PbMnCdF6 (space group P312) | rSCAN | directionally averaged hole effective mass (harmonic mean): 3.293 m_0 | highest spin moment of any atom: 4.599 μB
hexagonal UFe3B2 (space group No. 191) | CHGNet 0.3.0 (machine-learned potential) | lowest optical-branch frequency at the BZ center (negative for an imaginary mode): 57.79 cm^-1
VReSe4 (space group Cm), at 6 GPa | r2SCAN+D3(BJ) | lattice parameter a: 12.22 angstrom | lattice constant b: 3.200 angstrom | c-axis lattice parameter: 5.744 angstrom | density ρ: 8.386 g/cc | average nearest-neighbor distance: 2.457 angstrom | minimum distance from Se to its nearest neighbors: 2.416 angstrom
orthorhombic Ga4AlInN6 (space group No. 65), +0.8% uniaxial strain along [001] | PBEsol | lowest optical-branch frequency at the BZ center (negative for an imaginary mode): 86.90 cm^-1
Zr2Ta2CN3 (space group Imm2) | r2SCAN | average DOS within approximately ±0.2 eV of the Fermi level: 0.429 states/eV per atom
orthorhombic CCl2F3I (space group No. 64) | r2SCAN+rVV10 | mean atomic volume: 20.4 Å³ per atom
cubic Li9NTe3 (space group No. 221) | LDA | mean atomic volume: 16.1 Å³ per atom
triclinic C18H12F4 (space group No. 2) | r2SCAN+D3(BJ) (remark: doubtful) | directionally averaged hole effective mass (harmonic mean): 0.583 m_0
hexagonal dicobalt germanide (space group No. 194) | AM05 | mean atomic volume: 11.1 Å³ per atom
PtPd3Fe4 (space group I4/mmm), spins alternating (110) planes | r2SCAN | average DOS within approximately ±0.4 eV of the Fermi level: 0.766 states/eV per atom | highest spin moment of any atom: 3.165 μB
orthorhombic YSc2InN4 (space group No. 47) | PBEsol | bulk elastic modulus: 191 GPa
tetragonal UIrGa5 (space group No. 123), +0.5% uniaxial strain along [100] | r2SCAN | average DOS within approximately ±0.2 eV of the Fermi level: 0.421 states/eV per atom | energy difference ΔE with respect to the unstrained lattice: 0.295 meV atom⁻¹ | uniaxial normal stress (compression negative): 1.056 GPa
rhombohedral FeNi (space group No. 166) | rMS-RPBEl | mean atomic volume: 11.1 Å³ per atom [measured: FeNi (P4/mmm): volume 11.49 Å³/atom (diffraction)]
trigonal Al2B2P3N (space group No. 156) | r2SCAN | formation energy per atom: -0.56 eV atom⁻¹
orthorhombic SrNiAl2 (space group No. 63) | PBEsol | average DOS within approximately ±0.2 eV of the Fermi level: 0.505 states/eV per atom | arithmetic mean of the Voigt and Reuss shear moduli: 40.10 GPa | modulus of elasticity (Hill average): 98.15 GPa | Poisson's ratio (Voigt–Reuss–Hill average): 0.224 | polycrystalline P-wave velocity: 5.235 km/s | polycrystalline transverse sound velocity: 3.123 km/s
rhombohedral Sr3Ca5Ni2S12 (space group No. 155), -2.4% biaxial strain in the (11-20) plane, other dimensions held | TPSS | calculated energy band gap: 0.36 eV
orthorhombic V11Co (space group No. 71), +2.4% uniaxial strain along [001], other dimensions held | PET-OMat-S (machine-learned potential) | energy difference ΔE with respect to the unstrained lattice: 4.873 meV atom⁻¹ | uniaxial normal stress (compression negative): 4.907 GPa
tetragonal Sr6SnSiO2 (space group No. 123), on the lattice of Ca6SnSiO2 | SevenNet-l3i5 (machine-learned potential) | bulk elastic modulus: 130 GPa
rhombohedral Ba4HfSn2RuO12 (space group No. 166) | BEEF-vdW (remark: doubtful: it includes the strain energy of another functional's geometry) | formation energy per atom: -2.44 eV atom⁻¹
tetragonal TiFeN (space group No. 129), spins parallel | MS1 | calculated energy band gap: 0.00 eV
trigonal TaSnS2Se2 (space group No. 164) | rVV10 | calculated energy band gap: 0.00 eV
orthorhombic La4In5Se13 (space group No. 55), on the lattice of La4In5S13 | SevenNet-0 (machine-learned potential) | arithmetic mean of the Voigt and Reuss shear moduli: 15.04 GPa | modulus of elasticity (Hill average): 42.72 GPa | Poisson's ratio (Voigt–Reuss–Hill average): 0.420 | polycrystalline P-wave velocity: 4.034 km/s | polycrystalline transverse sound velocity: 1.494 km/s | Debye temperature (elastic): 174.7 K
Rh7Zn (space group Fm-3m) | PET-OMat-S (machine-learned potential) | lowest optical-branch frequency at the BZ center (negative for an imaginary mode): 111.6 cm^-1
Zr3Co8In (space group P3m1), spins ferromagnetic | r2SCAN | mean atomic volume: 13.9 Å³ per atom